Simulation summary

According to PET-OMat-S (machine-learned potential), TaNb5N6 [Pmm2] has a volume per atom of 11.1 A^3/atom. According to PBEsol, orthorhombic In4Ga2As3Sb3 [Amm2] (pressure: 6 GPa) has a near-Fermi-level density of states (DOS, window half-width ≈ 0.4 eV) of 0.314 states/eV per atom. According to TPSS, orthorhombic TiVSi4 [Amm2] (at the lattice parameters of TiNbSi4) has a near-Fermi-level density of states (DOS, window half-width ≈ 0.2 eV) of 0.559 states/eV per atom. According to PET-OMAD-S (machine-learned potential), trigonal Hg3Zn3S5Te [P3m1] has a lowest zone-center optical phonon frequency (negative if imaginary) of 20.58 cm^-1. At the PBEsol level, LuPb2NbO6 [P4/mmm] shows an enthalpy of formation of -2.21 eV atom⁻¹. According to GW (G0W0@PBE), trigonal Al2AsSb [P3m1] has a calculated Eg (direct) of 1.026 eV. At the PBE level, MoSTe [F-43m] (on the lattice of SnSTe) (remark: doubtful) shows a near-Fermi-level density of states (DOS, window half-width ≈ 0.4 eV) of 0.864 states/eV per atom. According to r2SCAN, GeTi3O8 [P312] (-4.5% uniaxial strain along [0001]) (remark: without LO-TO splitting) has a highest optical phonon frequency at Γ of 1074 cm^-1. At the PBEsol level, orthorhombic TiNbSi4 [F222] (under uniaxial strain of -1.5% in the [001] direction) (remark: doubtful) shows an energy relative to the unstrained structure of 4.476 meV/atom. According to PBE+D3(BJ), hexagonal SbNbSe2Te2 [P-6m2] has a near-Fermi-level density of states (DOS, window half-width ≈ 0.2 eV) of 0.674 states/eV per atom. At the LDA level, rhombohedral InAlPSb [R3m] (under biaxial strain of +4.5% in the (0001) plane) shows an energy relative to the unstrained structure of 35.88 meV/atom and a half-trace of the in-plane stress tensor (compression negative) of 4.561 GPa. At the LDA level, tetragonal Sn2GeC [P-4m2] (pressure: 4 GPa) shows a volume per atom of 20.6 A^3/atom. At the r2SCAN level, BaCaNb2O6 [P4/mmm] (at 10 GPa) shows a length of lattice vector a of 3.986 Å, a lattice parameter c of 7.958 Å, a ρ_calc of 6.030 g/cm³, an average nearest-neighbor distance of 2.141 Å and a mean bond length between the Ca site and its 12 nearest neighbours of 2.774 Å. According to LDA, monoclinic Pb2GeSi5 [Cm] has a volume per atom of 23.4 A^3/atom. According to MACE-MPA-0 (machine-learned potential), Sc2O2Te [I4/mmm] has a lowest zone-center optical phonon frequency (negative if imaginary) of 47.57 cm^-1. According to HSE06, trigonal Ga3PAsSb [P3m1] has a calculated Eg (direct) of 0.445 eV. At the SCAN level, hexagonal GaP shows a volume per atom of 20.2 A^3/atom. Experiment gives GaP (F-43m) a volume of 20.24 Å³/atom (diffraction). According to r2SCAN, delta-TiH2 (remark: doubtful: the cell is unstable against strain in DFT) has a C11 of 92.66 GPa, a C12 of 177.3 GPa and a C44 of -50.02 GPa. At the r2SCAN level, Mn6RuPdN2 [P4/mmm] (+1.5% biaxial strain in the (001) plane) shows a near-Fermi-level density of states (DOS, window half-width ≈ 0.2 eV) of 0.854 states/eV per atom, a spin polarisation near the Fermi level of 13.00 % and a largest on-site spin moment of 3.602 μ_B. At the PBEsol level, monoclinic Ag2SiO3 [P21/m] (at the lattice parameters of Ag2CO3) shows a near-Fermi-level density of states (DOS, window half-width ≈ 0.4 eV) of 0.061 states/eV per atom. At the HSE06@PBE level, pyrochlore In2Ge2O7 (under uniaxial strain of +2.4% in the [111] direction, other dimensions fixed) shows a calculated Eg (direct) of 2.484 eV. When unstrained In2Ge2O7 (C2/m) is measured, the band gap is 4.43 eV. At the LDA level, hexagonal AuMg4As3 [P-6m2] shows a near-Fermi-level density of states (DOS, window half-width ≈ 0.2 eV) of 0.297 states/eV per atom. According to MACE-MPA-0 (machine-learned potential), Zr2HfN3 [P-3m1] has an arithmetic mean of the Voigt and Reuss shear moduli of 129.3 GPa, a Hill Young's modulus EH of 332.5 GPa, a C11 of 422.8 GPa, a C12 of 163.6 GPa, a C13 of 189.6 GPa and a C33 of 396.4 GPa. According to MACE-MPA-0 (machine-learned potential), monoclinic CrBiMoSb3 [Pm] (under uniaxial strain of +2.4% in the [100] direction, other dimensions fixed) has an energy relative to the unstrained structure of 4.708 meV/atom and a uniaxial normal stress (compression negative) of 2.558 GPa. According to PBE, cubic Ba2SrIrO6 [Fm-3m] has a largest on-site spin moment of 1.164 μ_B. According to r2SCAN, InGaAsSb [Pmm2] (-0.75% biaxial strain in the (010) plane) has an energy relative to the unstrained structure of 1.205 meV/atom and a half-trace of the in-plane stress tensor (compression negative) of -0.864 GPa. According to AM05, YZn2 [P63/mmc] has a near-Fermi-level density of states (DOS, window half-width ≈ 0.4 eV) of 0.729 states/eV per atom. According to HSE06@PBE, rhombohedral GaAl3O6 [R-3] (under biaxial strain of -1% in the (0001) plane) has a calculated band gap Eg of 6.71 eV. Experimentally, GaAl3O6 (alloy, R-3c) has a band gap of 7.88 eV (film, XPS energy-loss onset). At the PBEsol level, trigonal Mo2Fe2NiSi4 [P3m1] shows an enthalpy of formation of -0.16 eV atom⁻¹. At the HSE06@PBE level, tetragonal BaSrHf2O6 [P4/mmm] (under biaxial strain of -2% in the (001) plane) shows a calculated band gap Eg of 5.37 eV. At the revPBE level, tetragonal TlNaI2 [P4/mmm] shows a volume per atom of 38.9 A^3/atom. According to PW91, monoclinic Pb2SSe [C2/m] (remark: doubtful) has a CBM effective mass of 0.15 m0.